Calculated properties

DFT (PBE) gives cubic perovskite LaGaO3 a cell volume per atom of 12.0 Å^3/atom. Experiment gives LaGaO3 (Pnma) a volume of 11.78 Å³/atom (diffraction).
DFT-LDA gives the (100) surface of NiCuAl (I4mm) (4.4 Å film) a computed electronic band gap of 0.00 eV.
DFT (PBE) gives a (11-20) slab of layered LiNbO2 (film thickness 7.2 Å) (remark: doubtful: it includes the strain energy of another functional's geometry) a surface energy of 2.23 J/m^2.
HSE06 hybrid DFT predicts that gamma-Si3N4 (Fd-3m) has a computed largest energy gap near the Fermi level of 4.750 eV and a computed highest occupied to lowest unoccupied eigenvalue gap of 4.750 eV. In experiments on it, the band gap is 5.05 eV (γ, spinel, direct).
PET-OMat-S+D3(BJ) (machine-learned potential) predicts that ordered Cd0.75Zn0.25S (Pmm2) has an E_form of -0.72 eV atom⁻¹.
DFT (PBEsol) predicts that a Zr-on-Ta substitution in ordered LiTa0.5Nb0.5O3 (R3) (1/4 substitution) has a substitution energy E_sub of 1.59 eV.
DFT (PBEsol) predicts that FeCu (P4/mmm) has an electronic density of states near the Fermi level (within about 0.2 eV) of 1.011 states/eV per atom, a mean Fermi speed of 3.461 10⁵ m/s, a near-E_F spin polarization of -57.99 %, a shear modulus (VRH average) of 62.07 GPa, a VRH Young's modulus of 166.0 GPa and an elastic constant C11 of 285.2 GPa.
revPBE+D3(BJ) gives a two-dimensional structure of ordered In0.5Ga0.5S (R3m) (2-layer stack) (remark: doubtful) an electron affinity of 4.66 eV.
DFT (PBEsol) predicts that Sc5AlN6 (P31m) (remark: doubtful: the cell and its end members may not have kept one structure) has a mixing energy relative to AlN and ScN in the P63mc structure of 62.83 meV per atom.
DFT (PBE) predicts that a (100) slab of PtNiSi2 (Pmn2_1) (film thickness 3.5 Å) has a nearest-neighbor distance averaged over all atoms of 2.248 Å, an extent of the slab's atomic coordinates along the surface normal of 1.801 Å and a minimum distance between any two atoms of 2.201 Å.
DFT (PBEsol) gives In3Ga2As3Sb2 (R3m) a cell volume per atom of 28.5 Å^3/atom.
MACE-MPA-0 (machine-learned potential) predicts that ordered In0.5Al0.5P0.5As0.5 (P3m1) has a cell volume per atom of 24.8 Å^3/atom.
DFT (PBE) gives a Ga-on-Pt substitution in Pt3TeSe5 (P31m) (1/9 substitution) (remark: doubtful: it includes the strain energy of another functional's geometry) a substitution energy E_sub of 0.07 eV.
DFT (PBEsol) gives ordered Sn0.5Si0.25Ge0.25O2 (Immm) a mean Si–neighbor distance (6 nearest neighbors) of 1.831 Å.
PET-OMat-S (machine-learned potential) gives TaW2MoN4 (Amm2) a bulk modulus of 360 GPa.
PBE+D3(BJ) gives a two-dimensional structure of GaS (P-6m2) (2-layer stack) (remark: doubtful) a CBM effective mass of 0.49 m_0.
GLLB-SC predicts that Mg2PCl (P-6m2) (remark: doubtful) has an orientationally averaged effective hole mass (harmonic average) of 0.796 m_0.
RPBE gives ordered Zn0.75Hg0.25Te (P-43m) a θ_D^el of 176.6 K.
DFT (PBE) gives a neutral vacant Li site in LiNbSO (Pmm2) (supercell of 32 atoms) a largest displacement magnitude among host-lattice atoms of 0.094 Å.
DFT (PBE) predicts that LaYTa2O8 (P2) has an orientationally averaged effective hole mass (harmonic average) of 2.296 m_0 and a mixing energy relative to YTaO4 and LaTaO4 in the P2/c structure of 11.11 meV per atom.
DFT (PBEsol) predicts that the (001) surface of Y5Ru2 (C2/c) (3.6 Å film) has a surface energy of 1.26 J/m^2.
PBE+rVV10L gives a (110) slab of ordered W0.6Mo0.4 (C2/m) (film thickness 12.6 Å) an E_vac − E_F of 4.35 eV.
DFT-LDA gives a two-dimensional structure of Janus SnSSe (2-layer stack) (remark: doubtful) a valence band maximum below the vacuum level of 6.77 eV.
RPBE predicts that a (010) slab of ordered Sn0.25Si0.75 (Fmm2) (4.8 Å layer with hydrogen surface passivation) has a valence band maximum below the vacuum level of 4.86 eV.